Ta<sub>2</sub>V<sub>2</sub>Cr<sub>7</sub>FeMo<sub>4</sub> (space group I-42m) | HLE17 (remark: doubtful) | magnetic moment 1.62 μB per atom
Co3Cu5 (space group P4/mmm) | HSE12s | magnetic moment 0.86 μB per atom
SrCa2CuSi2O8 (space group P-3m1) | DFT-PBEsol | magnetic moment 0.07 μB per atom
MnCoGe (space group Pnma) | N12 | magnetic moment 1.23 μB per atom; vs lab value: net moment = 1.29 μB/atom
SnReSe<sub>4</sub> (space group C2/m) | DFT-HSE06 | magnetic moment 0.46 μB per atom
CmPt<sub>2</sub> (space group Fd-3m), uniaxially strained by -0.5% along [111] | DFT-HSE06 | magnetic moment 2.37 μB per atom
GdCuSi (space group P63/mmc), -4.5% biaxial strain in the (10-10) plane | mBEEF | magnetic moment 2.37 μB per atom; vs lab value: unstrained GdCuSi (AlB2 type, P6/mmm): saturation moment per atom = 2.3 μB
MnRu<sub>3</sub> (space group Pmmn), +2.4% (001) biaxial strain, out-of-plane dimension fixed | DFT-r2SCAN (remark: doubtful) | magnetic moment 0.34 μB per atom
LaCoZn3 (space group Pm-3m), at 10 GPa | optB88-vdW+SOC | magnetic moment 0.00 μB per atom
CrGeAl<sub>2</sub> (space group I4/mmm) | DFT (LDA) | magnetic moment 0.00 μB per atom
InMnGaCl6 (space group P312), spins alternating (10-11) planes | r2SCANh | magnetic moment 0.00 μB per atom
MnPtS<sub>2</sub> (space group R-3m) | MVS | magnetic moment 0.74 μB per atom